- Ag2Sb2TeSe [Pmc21], 1 + 1 superlattice: PET-OMat-S (machine-learned potential) G$_{Hill}$ 9.53 GPa, VRH Young's modulus 26.10 GPa, highest Γ-point phonon frequency of the simulation cell 206.2 cm-1, Hill-averaged Poisson ratio 0.370, polycrystalline longitudinal sound velocity 2.831 km s⁻¹, aggregate shear-wave velocity V$_{S}$ 1.286 km s⁻¹
- Mn$_{2}$Rh$_{2}$Co$_{2}$AlGa [P$\bar{4}$m2], 1/1 superlattice: PBEsol G$_{Hill}$ 98.50 GPa, VRH Young's modulus 256.0 GPa, Hill-averaged Poisson ratio 0.299, polycrystalline longitudinal sound velocity 6.199 km s⁻¹, aggregate shear-wave velocity V$_{S}$ 3.317 km s⁻¹, Θ$_{D}$ (elastic) 477.9 K
- ceria (CeO$_{2}$) [Fm$\bar{3}$m]: PET-OMat-S (machine-learned potential) G$_{Hill}$ 70.93 GPa, VRH Young's modulus 187.3 GPa, single-crystal elastic constant C11 334.8 GPa, single-crystal elastic constant C12 93.36 GPa, single-crystal elastic constant C44 48.95 GPa, Hill-averaged Poisson ratio 0.320; vs experimental value: shear modulus 82.7 GPa (cubic fluorite, ceramic, ultrasonic shear sound speed and XRD density), Young's modulus 249 GPa (fluorite, polycrystal, 298 K), C11 403 GPa (Brillouin scattering), C12 105 GPa (fluorite, single crystal, 298 K), C44 60 GPa (fluorite, single crystal, 298 K), Poisson's ratio 0.3 (fluorite, 298 K)
- Ti$_{2}$SiGe [P2$_{1}$/c], 2/2 superlattice: MACE-MPA-0 (machine-learned potential) G$_{Hill}$ 75.92 GPa, VRH Young's modulus 193.9 GPa, Hill-averaged Poisson ratio 0.277, polycrystalline longitudinal sound velocity 6.813 km s⁻¹, aggregate shear-wave velocity V$_{S}$ 3.783 km s⁻¹, Θ$_{D}$ (elastic) 504.5 K